GW (G0W0@r2SCAN) predicts that γ-PbCsCl₃ (start: r²SCAN) has a calculated electronic band gap of 4.34 eV.
r2SCAN meta-GGA gives GdBiThO2 [I4mm] a largest site-resolved magnetic moment of 6.88 μ_B, a spontaneous magnetization of 0.00 T and a lowest energy among non-FM spin configurations, referenced to FM of -4 meV per magnetic atom.
HSE06 hybrid DFT gives alpha-Fe2O3 [R-3c] a largest site-resolved magnetic moment of 3.93 μ_B, a spontaneous magnetization of 0.00 T and a lowest energy among non-FM spin configurations, referenced to FM of -245 meV per magnetic atom. Measurements on Fe2O3 (R-3c) find an ordered moment of 5 μB (α, corundum, for Fe) and a saturation magnetisation of 0.00314 T (α (hematite, corundum type), weak moment of canted antiferromagnet).
r2SCAN meta-GGA gives ordered ScGa₀.₅Al₀.₅ [Cmcm] (remark: the magnetic order is undecided) a largest site-resolved magnetic moment of 0.11 μ_B, a spontaneous magnetization of 0.06 T, a modulus of the electron spin polarization P(E_F) of 25 % and a lowest energy among non-FM spin configurations, referenced to FM of 3.8 meV per magnetic atom.
r2SCAN meta-GGA predicts that TiSBr [P2₁/m] has a formation energy of -1.54 eV per atom.
r2SCAN+U predicts that V₃O₇ [P1] has a largest site-resolved magnetic moment of 0.65 μ_B, a spontaneous magnetization of 0.00 T and a lowest energy among non-FM spin configurations, referenced to FM of -2 meV per magnetic atom.
r2SCAN meta-GGA gives Cu₂BaSe₂ [I4/mmm] (no spin) an average volume per atom of 21.5 A^3/atom. Experimentally, Cu2BaSe2 (I4/mmm) has a volume of 21.52 Å³/atom (diffraction).
r2SCAN meta-GGA gives TiBaN₂ [Cmce] a crystal density of 4.97 g/cm³, an E_hull (compound itself excluded from the hull) of 21 meV atom⁻¹ and an atomisation energy per atom of 5.58 eV per atom.
GGA-PBE gives CoThSb [F-43m] a calculated electronic band gap of 0.63 eV.
HSE06+D3 gives BiNa₄O₄Cl [C2/m] a magnetization M of 0.00 μB/atom.
r2SCAN+U predicts that Fe4F13 [P4/mmm] has a largest site-resolved magnetic moment of 4.08 μ_B, a spontaneous magnetization of 0.00 T and a lowest energy among non-FM spin configurations, referenced to FM of -160 meV per magnetic atom.
HSE06 hybrid DFT gives Li₂Ga₂O₇B₂ [C2/c] a calculated electronic band gap of 5.91 eV.
r2SCAN+rVV10 predicts that MnBr₂ [P-31m] has a largest site-resolved magnetic moment of 4.46 μ_B, a spontaneous magnetization of 0.26 T and a lowest energy among non-FM spin configurations, referenced to FM of -55 meV per magnetic atom. Measurements on MnBr2 (trigonal, P-3m1) find an ordered moment of 5 μB (for Mn, 1.35 K).
r2SCAN meta-GGA predicts that IrCo₃Y₂ [R-3m] has an average volume per atom of 16.2 A^3/atom.
r2SCAN+U predicts that Fe₄AgKO₈ [R3m] (remark: the magnetic order is undecided) has a largest site-resolved magnetic moment of 3.97 μ_B, a spontaneous magnetization of 0.00 T and a lowest energy among non-FM spin configurations, referenced to FM of -37 meV per magnetic atom.
r2SCAN+rVV10 gives Cs₃SbTe₄ [I-43m] a magnetization M of 0.00 μB/atom.
HSE06 under pressure (with r2SCAN+rVV10's cells and pressures) gives ordered K₀.₅Na₀.₅S [P6₃/mmc] a HSE06 hydrostatic gap deformation potential ∂E_g/∂ln V of -0.56 eV and a change in the lowest direct HSE06 energy gap per unit volumetric strain of -0.56 eV.
r2SCAN+rVV10 predicts that BiNi [Ibam] has a crystal density of 10.08 g/cm³, an E_hull (compound itself excluded from the hull) of 61 meV atom⁻¹, an atomisation energy per atom of 3.67 eV per atom and a total density of states (TDOS) at E_F of 0.64 per eV per atom.
derived from G0W0 with the Bethe-Salpeter equation (from r2SCAN) gives Ba₄S₃Cl₂ [R-3m] a calculated absolute difference between the optical band gap and 3.9 eV of 0.03 eV.
r2SCAN meta-GGA predicts that ReCsI₂Cl₂ [C2/c] has a crystal density of 4.64 g/cm³, an E_hull (compound itself excluded from the hull) of 308 meV atom⁻¹ and an atomisation energy per atom of 2.99 eV per atom.
r2SCAN+U gives CrAl₂GaO₆ [Cm] a largest site-resolved magnetic moment of 2.38 μ_B, a spontaneous magnetization of 0.00 T and a lowest energy among non-FM spin configurations, referenced to FM of -8.9 meV per magnetic atom.
r2SCAN meta-GGA predicts that Cs3TaSnAs4 [C2/m] has an average volume per atom of 42.6 A^3/atom.
r2SCAN+U predicts that FeO₃ [Pm-3m] has a crystal density of 3.46 g/cm³, an E_hull (compound itself excluded from the hull) of 748 meV atom⁻¹ and a total density of states (TDOS) at E_F of 0.73 per eV per atom.
optB86b-vdW predicts that LuCl₂F [Immm] has an average volume per atom of 23.9 A^3/atom.
r2SCAN+U gives MnVO3 [Pna21] a crystal density of 5.11 g/cm³.
r2SCAN meta-GGA predicts that PtNa₂As [Cmcm] has a calculated electronic band gap of 0.00 eV.
r2SCAN meta-GGA predicts that Eu₂HF₃ [Pmn2₁] has an average volume per atom of 14.7 A^3/atom.
r2SCAN meta-GGA gives Fe2Co4GaSi [R-3m] a magnetization M of 1.38 μB/atom.
r2SCAN meta-GGA predicts that Be₅Mn [P-3m1] has an average volume per atom of 8.6 A^3/atom.
r2SCAN meta-GGA predicts that Rh₃ScB [P3m1] (no spin) has a formation energy of -0.68 eV per atom.
r2SCAN+rVV10 predicts that SrTlI₃ [Pnma] has a crystal density of 5.59 g/cm³, an E_hull (compound itself excluded from the hull) of 8 meV atom⁻¹ and an atomisation energy per atom of 3.19 eV per atom.
DFT-LDA gives Al₂Fe₃Ge₃ [P-4n2] a calculated smallest direct gap of 0.37 eV.